First-principles data

orthorhombic Zr$_4$AuCu (space group Cmmm) / DFT (PBEsol) / Debye characteristic temperature from elastic data 276.7 K
LaInSb2Te6 (space group Imm2) / DFT (PBEsol) / lowest ω$_{opt}$(Γ) (< 0 if imaginary) -36.58 1/cm
RbPCl3F (space group P1), on the lattice of RbAsCl3F / SCAN0 / theoretical E$_{gap}$ 5.82 eV
cubic Sc$_6$Al$_2$CO (space group Fm$\bar{3}$m) / hybrid DFT (HSE06) / mean atomic volume 17.4 Å3/atom
tetragonal KAg$_2$PSe$_4$ (space group I$\bar{4}$2m) / WC / mean atomic volume 25.5 Å3/atom
tetragonal SrYAl$_4$ (space group I$\bar{4}$m2) / r²SCAN+SOC / formation energy per atom -0.32 eV atom⁻¹
cubic Ta$_3$Ni (space group Pm$\bar{3}$n) / hybrid DFT (HSE06) (remark: doubtful: the average over energy may be far from the value at the Fermi level itself, and can even change the other way) / average DOS within approximately ±0.4 eV of the Fermi level 0.772 states/eV per atom
trigonal TiSnTaSe$_6$ (space group P3m1), -2% equibiaxial strain in (10$\bar{1}$0) / HSE06+D3(BJ) / theoretical E$_{gap}$ 0.00 eV
tetragonal Ti$_3$Co$_2$Cu (space group P4/mmm), +3% equibiaxial strain in (001) / rMS-RPBEl / average DOS within approximately ±0.2 eV of the Fermi level 0.695 states/eV per atom / spin polarization P close to the Fermi level 31.93 % / maximum local spin moment 1.394 μB
rhombohedral AuIrS$_2$ (space group R$\bar{3}$m), uniaxial strain ∥ [0001]: +2% / DFT (r2SCAN) / elastic strain energy 6.080 meV atom⁻¹ / uniaxial stress (tension positive) 5.024 GPa
cubic Ni$_2$PbO$_4$ (space group Fd$\bar{3}$m) / DFT (r2SCAN) / lattice parameter along the a axis 8.678 Å / volumetric mass density 7.899 g/cm^3 / avg. NN distance r$_{NN}$ 2.055 Å
tetragonal Au$_2$AlBSe$_4$ (space group I$\bar{4}$) / DFT (LDA) / formation energy per atom -0.18 eV atom⁻¹
rhombohedral Ta$_4$Mo (space group R$\bar{3}$m), uniaxial strain ∥ [11$\bar{2}$0]: +2.25% / EAM (force field) / mean atomic volume 17.6 Å3/atom
trigonal CaBeAsH (space group P3m1) / hybrid DFT (HSE06) / theoretical minimum direct energy gap 3.069 eV / directionally averaged hole effective mass (harmonic mean) 0.557 m_e
tetragonal MgTaIr$_2$ (space group P4/mmm) / DFT (PBEsol) / formation energy per atom -0.53 eV atom⁻¹
TiNb2Sn (space group P42/mmc) / r²SCAN+D3(BJ)-ATM+SOC / average DOS within approximately ±0.2 eV of the Fermi level 1.488 states/eV per atom
V$_2$AlC MAX phase (space group P6$_3$/mmc), uniaxial strain ∥ [11$\bar{2}$0]: -2% / hybrid DFT (HSE06) / theoretical E$_{gap}$ 0.00 eV [expt.: unstrained V2AlC (MAX phase, P63/mmc): band gap = 0 eV (a metal, no gap)]
rhombohedral Ga$_4$SeTe$_5$ (space group R$\bar{3}$m) / vdW-DF3-opt1 (remark: doubtful: it relaxed to a cell whose proportions differ from the given one's by over 8%) / average DOS within approximately ±0.2 eV of the Fermi level 0.410 states/eV per atom
TiO2(B) (space group C2/m), +1.5% uniaxial strain along [001] / DFT (r2SCAN) (remark: without LO-TO splitting) / highest phonon wavenumber at q = 0 (without LO–TO splitting) 840 1/cm [expt.: TiO2 (C2/m): highest zone-centre phonon = 857 cm⁻¹ (nanostructure, Raman spectroscopy)]
monoclinic YAlHfN$_2$ (space group C2/m) / rVV10 / mean atomic volume 14.4 Å3/atom
orthorhombic Ba$_4$Se$_3$Te (space group Pmmm) / TASK (remark: doubtful) / electron effective mass m* 0.41 m_e
monoclinic Rb$_2$KTlBr$_4$ (space group P2/m) / DFT (PBEsol) (remark: without LO-TO splitting) / highest phonon wavenumber at q = 0 (without LO–TO splitting) 117 1/cm
tetragonal BaIrGe (space group P4/nmm) / DFT (LDA) (remark: doubtful: it includes the strain energy of another functional's geometry) / formation energy per atom -0.62 eV atom⁻¹
A15 Nb$_3$Ga / HISS / theoretical E$_{gap}$ 0.00 eV [expt.: band gap = 0 eV (A15, a metal, no gap)]